Calculated properties

Calculations on Bi6CoO8(SO4)2 in C2 with HSE06 hybrid DFT yield a clamped-ion dielectric permittivity ε(∞) of 4.15, a n of 2.04, an optical birefringence of 0.157, a below-gap reflectance of 0.117 and an electronic part of the polarisability (αel) of 44.3 Å³ per formula unit. Calculations on Ga2TiO5 in C2/c with HSE06 hybrid DFT yield a clamped-ion dielectric permittivity ε(∞) of 4.56, a n of 2.14, an optical birefringence of 0.122, a below-gap reflectance of 0.131 and an electronic part of the polarisability (αel) of 10.5 Å³ per formula unit. With r2SCAN meta-GGA, we obtain for delafossite CuRhO2 in R-3m a clamped-ion dielectric permittivity ε(∞) of 9.72, an ionic contribution to the dielectric constant of 1.58, a n of 3.12, an optical birefringence of 0.273, a below-gap reflectance of 0.264 and an electronic part of the polarisability (αel) of 8.31 Å³ per formula unit. Calculations on Ga2TeSe2 in I4_1md, no. 109 with HSE06 hybrid DFT yield a clamped-ion dielectric permittivity ε(∞) of 6.24, a n of 2.50, an optical birefringence of 0.082, a below-gap reflectance of 0.183 and an electronic part of the polarisability (αel) of 21.5 Å³ per formula unit. Calculations on molybdenum dinitride in P-6m2, no. 187 with HSE06 hybrid DFT yield a clamped-ion dielectric permittivity ε(∞) of 14.0, a n of 3.74, an optical birefringence of 0.471, a below-gap reflectance of 0.334 and an electronic part of the polarisability (αel) of 5.49 Å³ per formula unit. Calculations on barium hexaselenodiphosphate(IV) in P2_1/c, no. 14 with HSE06 hybrid DFT yield a clamped-ion dielectric permittivity ε(∞) of 5.47, a n of 2.34, an optical birefringence of 0.104, a below-gap reflectance of 0.161 and an electronic part of the polarisability (αel) of 40.9 Å³ per formula unit. With HSE06 hybrid DFT, we obtain for ZnMg2P2 in P3m1, no. 156 a clamped-ion dielectric permittivity ε(∞) of 9.07, a n of 3.01, an optical birefringence of 0.083, a below-gap reflectance of 0.251 and an electronic part of the polarisability (αel) of 15.9 Å³ per formula unit. Calculations on NbCsN2 in Fd-3m, no. 227 with r2SCAN meta-GGA (remark: has imaginary modes) yield a clamped-ion dielectric permittivity ε(∞) of 6.57, a n of 2.56, an optical birefringence of 0.000, a below-gap reflectance of 0.192, an electronic part of the polarisability (αel) of 13.6 Å³ per formula unit and a frequency of the highest polar LO mode of 933 1/cm. With HSE06 hybrid DFT, we obtain for MoIn2Ba3O9 in P-3m1, no. 164 a clamped-ion dielectric permittivity ε(∞) of 4.48, a n of 2.12, an optical birefringence of 0.008, a below-gap reflectance of 0.128 and an electronic part of the polarisability (αel) of 27.7 Å³ per formula unit. With HSE06 hybrid DFT, we obtain for HfFeF6 in Immm, no. 71 a clamped-ion dielectric permittivity ε(∞) of 2.01, a n of 1.42, an optical birefringence of 0.007, a below-gap reflectance of 0.030 and an electronic part of the polarisability (αel) of 8.07 Å³ per formula unit. With r2SCAN and r2SCAN+rVV10, we obtain for dipotassium telluride in Fm-3m, no. 225 a clamped-ion dielectric permittivity ε(∞) of 3.24, an ionic contribution to the dielectric constant of 2.17, a n of 1.80, an optical birefringence of 0.000, a below-gap reflectance of 0.082 and an electronic part of the polarisability (αel) of 13.7 Å³ per formula unit. Calculations on Ga2SiO4F2 in Pnma, no. 62 with r2SCAN meta-GGA yield a clamped-ion dielectric permittivity ε(∞) of 2.93, an ionic contribution to the dielectric constant of 4.93, a n of 1.71, an optical birefringence of 0.032, a below-gap reflectance of 0.069 and an electronic part of the polarisability (αel) of 8.66 Å³ per formula unit. With r2SCAN meta-GGA, we obtain for GaLaSr2O5 in Fmmm, no. 69 a clamped-ion dielectric permittivity ε(∞) of 3.91, an ionic contribution to the dielectric constant of 38.0, a n of 1.98, an optical birefringence of 0.017, a below-gap reflectance of 0.108 and an electronic part of the polarisability (αel) of 15.5 Å³ per formula unit. With r2SCAN and r2SCAN+rVV10, we obtain for hexagonal lanthanum trichloride in P6_3/m, no. 176 a clamped-ion dielectric permittivity ε(∞) of 3.60, an ionic contribution to the dielectric constant of 5.15, a n of 1.90, an optical birefringence of 0.077, a below-gap reflectance of 0.096 and an electronic part of the polarisability (αel) of 11.7 Å³ per formula unit. Experimentally, it has an electronic permittivity of 3.71 (hexagonal, single crystal, in the basal plane, IR reststrahlen reflection fit) and a refractive index of 1.9 (at 335 nm, at emission peak wavelength). With HSE06 hybrid DFT, we obtain for HfCu2Se3 in C2/m, no. 12 a clamped-ion dielectric permittivity ε(∞) of 8.27, a n of 2.88, an optical birefringence of 0.292, a below-gap reflectance of 0.234 and an electronic part of the polarisability (αel) of 21.2 Å³ per formula unit. With HSE06 hybrid DFT, we obtain for IrNa4O4 in I4/m, no. 87 a clamped-ion dielectric permittivity ε(∞) of 3.52, a n of 1.87, an optical birefringence of 0.328, a below-gap reflectance of 0.093 and an electronic part of the polarisability (αel) of 12.9 Å³ per formula unit. Calculations on BaTa2O3(AsO4)2 in R-3m with r2SCAN meta-GGA (remark: has imaginary modes) yield a clamped-ion dielectric permittivity ε(∞) of 3.60, a n of 1.90, an optical birefringence of 0.083, a below-gap reflectance of 0.096, an electronic part of the polarisability (αel) of 27.5 Å³ per formula unit and a frequency of the highest polar LO mode of 1076 1/cm. With HSE06 hybrid DFT, we obtain for ZrIn2F11 in Ibam, no. 72 a clamped-ion dielectric permittivity ε(∞) of 2.57, a n of 1.60, an optical birefringence of 0.301, a below-gap reflectance of 0.054 and an electronic part of the polarisability (αel) of 16.2 Å³ per formula unit. With HSE06 hybrid DFT, we obtain for Fe2Ba4S4I5 in I4/m, no. 87 a clamped-ion dielectric permittivity ε(∞) of 4.88, a n of 2.21, an optical birefringence of 0.271, a below-gap reflectance of 0.142 and an electronic part of the polarisability (αel) of 65.5 Å³ per formula unit. With r2SCAN and r2SCAN+rVV10, we obtain for SnAlCuSe4 in I-4, no. 82 a clamped-ion dielectric permittivity ε(∞) of 8.24, an ionic contribution to the dielectric constant of 2.31, a n of 2.87, an optical birefringence of 0.086, a below-gap reflectance of 0.234 and an electronic part of the polarisability (αel) of 29.0 Å³ per formula unit. With r2SCAN meta-GGA, we obtain for Pb5ZrTi4O15 in Cmm2 a clamped-ion dielectric permittivity ε(∞) of 5.92, an ionic contribution to the dielectric constant of 52.3, a n of 2.43, an optical birefringence of 0.071, a below-gap reflectance of 0.174 and an electronic part of the polarisability (αel) of 49.6 Å³ per formula unit. When PbZr0.2Ti0.8O3 (alloy, P4mm) is measured, the refractive index is 2.607 (film, at 633 nm, prism coupling). With r2SCAN meta-GGA, we obtain for ZnSiO3 in Ibam a clamped-ion dielectric permittivity ε(∞) of 2.80, an ionic contribution to the dielectric constant of 3.24, a n of 1.67, an optical birefringence of 0.084, a below-gap reflectance of 0.063 and an electronic part of the polarisability (αel) of 5.53 Å³ per formula unit. Experiment gives ZnSiO3 (amorphous) a refractive index of 1.65 (at 589 nm). With HSE06 hybrid DFT, we obtain for Pd2CsF5 in Imma, no. 74 a clamped-ion dielectric permittivity ε(∞) of 2.88, a n of 1.70, an optical birefringence of 0.095, a below-gap reflectance of 0.067 and an electronic part of the polarisability (αel) of 12.6 Å³ per formula unit. With r2SCAN and r2SCAN+rVV10, we obtain for CuLaSrTe3 in Cmcm, no. 63 a clamped-ion dielectric permittivity ε(∞) of 7.90, an ionic contribution to the dielectric constant of 7.41, a n of 2.81, an optical birefringence of 0.166, a below-gap reflectance of 0.226 and an electronic part of the polarisability (αel) of 31.5 Å³ per formula unit.